First-principles data

formula  space group  case  method  remark  result  measured
Heusler YPd2Sn  -  -  SOGGA  -  V/N 19 Å³ per atom  volume = 18.81 Å³/atom (diffraction)
ordered Ga2Te1.5Se1.5  P1, no. 1  -  PBEsol  -  highest Γ-point phonon frequency of the simulation cell 267.2 cm⁻¹; mixing energy relative to Ga2Se3 and Ga2Te3 in the Cc structure 7.264 meV/atom; hole effective mass mh* harmonically averaged over directions 0.288 m₀  -
ordered Cs0.2K0.8H  C2/m, no. 12  -1.5% biaxial strain in the (001) plane  r²SCAN  without LO-TO splitting  maximum zone-center phonon frequency (no LO-TO splitting) 776 cm⁻¹  -
ordered Cd0.2Zn0.8S0.6Te0.4  R3m, no. 160  at 2 GPa  MACE-MPA-0 (machine-learned potential)  -  V/N 24 Å³ per atom  -
Ba2 Rh1 Ru1 Si2  P-4m2, no. 115  -  r²SCAN  doubtful: it relaxed to a cell whose proportions differ from the given one's by over 8%  minimum optical phonon frequency ω_min at the Γ point (imaginary modes negative) 62.05 cm⁻¹  -
B1 Pt3 Zr1  Pm-3m, no. 221  -  PBEsol  without LO-TO splitting  maximum zone-center phonon frequency (no LO-TO splitting) 492 cm⁻¹  -
Ba1 Li2 Pd1  R-3m, no. 166  on the lattice of BaPdAg2  PBEsol  -  density of electronic states g(E) within roughly 0.2 eV on either side of the Fermi level 0.649 states/eV per atom; Fermi-surface average of vF 3.192 10⁵ m/s; ħω_p (directional average) 3.019 eV; ħω_p,ab 3.003 eV; ħω_p,c 3.052 eV; direction-averaged resistivity scaling figure of merit (ρ0λ) 25.83 10⁻¹⁶ Ω m²  -
ordered Cd0.75Hg0.25S0.5Se0.5  R3m, no. 160  -  Stillinger-Weber (force field)  -  stiffness matrix element C44 29.09 GPa; Poisson's ratio (Voigt–Reuss–Hill average) 0.265; longitudinal sound velocity vl (polycrystalline) 4.082 km/s; transverse elastic wave velocity in the polycrystal 2.308 km/s; Debye temperature from elastic constants 256.9 K  -
Al3 Cu3 S2 Se4  Cm, no. 8  -  SevenNet-0 (machine-learned potential)  -  G_VRH 20.68 GPa; Hill Young's modulus EH 55.84 GPa; highest Γ-point phonon frequency of the simulation cell 463.4 cm⁻¹; mixing energy relative to CuAlSe2 and CuAlS2 in the P3m1 structure -0.053 meV/atom; Poisson's ratio (Voigt–Reuss–Hill average) 0.350; longitudinal sound velocity vl (polycrystalline) 4.595 km/s  -
bct Si  I4/mmm, no. 139  at 4 GPa  r2SCAN+rVV10  -  V/N 20 Å³ per atom  Si (Fd-3m) at ambient pressure: volume = 20.02 Å³/atom (300 K, diffraction)
Mg6RhAg  I4/mmm  -  PET-OMat-S (machine-learned potential)  -  bulk modulus B0 51 GPa  -
rock salt CsF  -  -0.8% uniaxial strain along [001]  rSCAN  -  V/N 27 Å³ per atom  unstrained CsF (Fm-3m): volume = 27.11 Å³/atom (diffraction)
KBaBi  F-43m  -  PET-OMat-S+D3(BJ) (machine-learned potential)  -  longitudinal sound velocity vl (polycrystalline) 2.522 km/s; transverse elastic wave velocity in the polycrystal 1.170 km/s; Debye temperature from elastic constants 108.2 K  -
Al2 As1 B1 P2  P3m1, no. 156  -  PBEsol  -  average electron effective mass 0.34 m₀  -
PdSn2  Fm-3m  -  PBEsol  -  density of electronic states g(E) within roughly 0.2 eV on either side of the Fermi level 0.383 states/eV per atom; Fermi-surface average of vF 9.646 10⁵ m/s; G_VRH 22.63 GPa; Hill Young's modulus EH 62.81 GPa; stiffness matrix element C11 127.0 GPa; stiffness matrix element C12 76.18 GPa  -
Al2 Ca3 O6  I4/mmm, no. 139  -  r²SCAN  without LO-TO splitting  maximum zone-center phonon frequency (no LO-TO splitting) 780 cm⁻¹  -
P3 Y2 Zr1  I4/mmm, no. 139  -  MACE-MPA-0 (machine-learned potential)  -  G_VRH 73.77 GPa; Hill Young's modulus EH 179.1 GPa; stiffness matrix element C11 192.3 GPa; stiffness matrix element C12 88.86 GPa; stiffness matrix element C13 28.09 GPa; stiffness matrix element C33 264.0 GPa  -
c-BN  -  -  TPSS  -  V/N 6 Å³ per atom  volume = 5.91 Å³/atom (diffraction)
As2 Ca1 Cu2  P-3m1, no. 164  -  MACE-MPA-0 (machine-learned potential)  -  G_VRH 23.36 GPa; Hill Young's modulus EH 62.32 GPa; stiffness matrix element C11 100.6 GPa; stiffness matrix element C12 39.70 GPa; stiffness matrix element C13 46.64 GPa; stiffness matrix element C33 95.24 GPa  -
Be2 Hg2 Mg1 S5  Imm2, no. 44  -  SCAN+rVV10  -  theoretical lowest direct band-gap energy E_dir 1.103 eV  -
In1 N3 Sc1 Y1  I4mm, no. 107  -  PBEsol  without LO-TO splitting  maximum zone-center phonon frequency (no LO-TO splitting) 577 cm⁻¹  -
ZrTaW2Ge2  P4mm  on the lattice of ZrTaV2Ge2  r2SCAN-L  -  density of electronic states g(E) within roughly 0.2 eV on either side of the Fermi level 0.519 states/eV per atom  -
Al5 Ga1 N3 P3  P3m1, no. 156  -  PBEsol  without LO-TO splitting  maximum zone-center phonon frequency (no LO-TO splitting) 716 cm⁻¹  -
BaSrZnGe  R3m  -  r²SCAN  -  theoretical energy gap 0.0 eV  -
Hf1 S6 Ti1 Zr1  Cm, no. 8  -  rVV10  -  minimum optical phonon frequency ω_min at the Γ point (imaginary modes negative) -76.50 cm⁻¹  -
C2 Mo2 Nb1 Ti1  Pm, no. 6  -  r²SCAN  -  density of electronic states g(E) within roughly 0.2 eV on either side of the Fermi level 0.407 states/eV per atom; ħω_p (directional average) 3.644 eV; direction-averaged resistivity scaling figure of merit (ρ0λ) 16.40 10⁻¹⁶ Ω m²  -
ordered Mg0.8Zn0.2S  R3m, no. 160  -  PET-MAD-S 1.6 (machine-learned potential)  -  bulk modulus B0 61 GPa  -
Al1 Cu2 Ti1  Fm-3m, no. 225  -1.5% uniaxial strain along [110]  AM05  -  density of electronic states g(E) within roughly 0.2 eV on either side of the Fermi level 0.423 states/eV per atom; Fermi-surface average of vF 4.930 10⁵ m/s; elastic strain energy 1.429 meV/atom; uniaxial stress (tension positive) -2.387 GPa  -
Sc2 Te3  R-3c, no. 167  -  LDA  -  V/N 28 Å³ per atom  Sc2 Te3 (Fddd): volume = 29.41 Å³/atom (298 K, diffraction)
Co5 Nb1 Ti4  P4/mmm, no. 123  at 1.5 GPa  r²SCAN  -  V/N 13 Å³ per atom  -
Cr1 Cu1 Te4  P2/m, no. 10  on the lattice of CrAuTe4  r²SCAN  -  magnetic moment 0.5 Bohr magnetons per atom  -
Br3 F1 K2 V1  Immm, no. 71  -  HSE06  not the ground state  formation enthalpy -2.1 eV/atom  -